Calculated properties

Compound  Symmetry  Theory  Result  measured
LiGdAg3Ir3S8O32  C2  hybrid DFT (HSE06)  theoretical band gap E_g 3.57 eV  -
Lu2O4  C2/m  hybrid DFT (HSE06)  theoretical band gap E_g 5.93 eV  -
In4Sb3Se(111) slab  I-42m  r²SCAN+rVV10  surface energy per unit area 0.41 J/m²  -
BaGeF6  R-3m  r²SCAN+rVV10  cell volume per atom 13.5 Å^3/atom  volume 13.63 Å³/atom (diffraction)
beta-GeS2  -  r²SCAN+rVV10  net spin moment 0.00 μB per atom  -
Y4KGe5  Cmcm  DFT (r2SCAN)  cell volume per atom 24.3 Å^3/atom  -
AgBa3SbO6  R-3c  DFT (r2SCAN)  crystal density 6.60 g cm⁻³; energy above the convex hull of competing phases -23 meV per atom; cohesive energy E_c 4.86 eV/atom  -
Mo2Pt  P21/m  DFT (r2SCAN)  cell volume per atom 15.4 Å^3/atom  -
YGe15Si2  P-3m1  DFT (PBEsol)  crystal density 5.11 g cm⁻³; energy above the convex hull of competing phases 51 meV per atom; total DOS at the Fermi energy 0.12 per eV per atom  -
CuNa15Si16O16N16  P1  hybrid DFT (HSE06)  theoretical band gap E_g 4.94 eV  -
Mg15TeSe2S12  Imm2  DFT (r2SCAN)  net spin moment 0.00 μB per atom  -
K2LiAlAs2  P-4m2  r²SCAN+rVV10  formation enthalpy -0.75 eV/atom  -
Au21Ag12Pt2Pd  P-1  RPBE  energy of adsorption of CO (GGA-RPBE) -1.31 eV; energy of adsorption of COOH (GGA-RPBE) -0.57 eV; DFT-RPBE adsorption energy of CO relative to that of COOH -0.75 eV  -
Al3Au2Ge  Pn-3m  DFT (r2SCAN)  net spin moment 0.00 μB per atom  -
As2Se3  P-1  r²SCAN+D4  formation enthalpy -0.12 eV/atom  As2Se3 (phase not stated): formation enthalpy -102.6 kJ/mol
CaHg2Cd2O4(OH)Cl  P63mc  HSE06+D3  theoretical band gap E_g 2.17 eV  -